MnPdGa4 (space group F222) by r²SCAN -> density 8.06 g/cm3, decomposition energy ΔE_d (compound minus competing phases) 75 meV/atom, cohesive energy 3.36 eV per atom, DOS at the Fermi level 0.21 per eV per atom
K₂TlTaTe₄ (space group I-42m) by r2SCAN+rVV10 -> formation enthalpy -0.74 eV per atom
EuBe2As2 (space group P-3m1) by r²SCAN -> density 5.78 g/cm3, decomposition energy ΔE_d (compound minus competing phases) -71 meV/atom, cohesive energy 3.85 eV per atom, DOS at the Fermi level 0.16 per eV per atom
GdCu2I4Br (space group I4/m) by r2SCAN+rVV10 -> maximum on-site magnetic moment 6.97 Bohr magnetons, magnetization 0.00 T, E(lowest non-FM order) − E(FM) -1 meV per magnetic atom
ZnGaSbTe (space group R3m) by DD-r2SCANH with spin-orbit coupling -> smallest vertical gap relative to the band gap E_g, both from DD-r2SCANH 0.00 eV
CsFe₂O₄ (space group P-62c) by r²SCAN -> volume 18.2 Å³/atom
Tl₂Pt₃SeS₃ (space group P-1) by HSE06 -> computed E_gap 0.85 eV
LaAg₃(PO₄)₃ (space group Fm-3c) by r²SCAN -> density 4.59 g/cm3, decomposition energy ΔE_d (compound minus competing phases) 56 meV/atom, cohesive energy 4.93 eV per atom
lanthanum orthoferrite (LaFeO₃) by HSE06 -> computed E_gap 3.64 eV
arsenopyrite-type RuAsS by r²SCAN -> magnetic moment 0.00 μ_B/atom
Rb3NiO2(O2)2 (space group P-1) by r2SCAN+U -> density 3.45 g/cm3, decomposition energy ΔE_d (compound minus competing phases) 25 meV/atom
MgZr₂N₃ (space group Immm) by r²SCAN -> density 5.94 g/cm3, decomposition energy ΔE_d (compound minus competing phases) 14 meV/atom, cohesive energy 6.30 eV per atom, DOS at the Fermi level 0.20 per eV per atom
Rb₂TiTeS₂ (space group C2/m) by HSEsol -> volume 34.2 Å³/atom
LuCo2B6 (space group Immm), compare: mixture by LDA -> volume in the local-density approximation 8.26 Å³/atom, E_f (LDA) -0.532 eV per atom
Re₂Rh₂Ir (space group R3m) by r²SCAN -> computed E_gap 0.00 eV
Cs₂InGaTe₄ (space group I-42m) by r2SCAN, harmonic -> lowest zone-centre optical mode frequency calculated with r2SCAN (negative if imaginary) 41 cm⁻¹, highest Γ-point phonon frequency without LO-TO splitting (r2SCAN) 204 cm⁻¹, r2SCAN frequency of the softest cell-doubling mode (imaginary shown as negative) 24 cm⁻¹, most negative vibrational frequency with the r2SCAN meta-GGA (0 if all frequencies are real) 0 cm⁻¹, highest frequency in the r²SCAN phonon dispersion 211 cm⁻¹, first moment of the normalized r2SCAN phonon density of states 93 cm⁻¹
BaBiF₆ (space group R-3) by HSE06 -> computed lowest direct bandgap 1.63 eV
tetragonal zirconium oxysulfide (space group P4/nmm) by r2SCAN+D4 -> volume 13.7 Å³/atom; vs experiment: ZrOS (P213): volume = 15.40 Å³/atom (diffraction)
pyrite-type PtBi2 (space group Pa-3) by r²SCAN -> magnetic moment 0.00 μ_B/atom
LuS₂ (space group P2₁/c) by r²SCAN -> volume 19.1 Å³/atom
AgCuF₇ (space group Imma) by PBE -> magnetic moment 0.11 μ_B/atom
UBiPo (space group I4/mmm) by r2SCAN+rVV10 -> formation enthalpy -0.60 eV per atom
BaAlC₃ (space group P6/mmm) by r2SCAN+rVV10 -> computed E_gap 0.00 eV
NaB₂F₇ (space group Pc) by r²SCAN -> magnetic moment 0.00 μ_B/atom
Au₂(Se₂O₅)(SeO₃)₂ (space group C2/c) by HSE06 -> computed lowest direct bandgap 3.33 eV, computed energy gap including spin-orbit interaction 3.14 eV
Li2Mg5B4N8 (space group I222) by r²SCAN -> formation enthalpy -1.04 eV per atom
AgSrLuTe3 (space group Cmcm) by r2SCAN+rVV10 -> formation enthalpy -1.35 eV per atom
NaZrSiN₃ (space group Cmcm) by PBE -> magnetic moment 0.00 μ_B/atom
RbVN2 (space group I-42d) by r²SCAN -> volume 17.1 Å³/atom
Cu3MnO5 (space group C2221), transition: Curie by LDA force theorem, mean field -> Curie point from molecular-field theory with force-theorem exchange constants 211 K
NaVO2 (space group I41/a) by r²SCAN -> magnetic moment 0.00 μ_B/atom
NaCuTe (space group P4/nmm) by r²SCAN -> formation enthalpy -0.58 eV per atom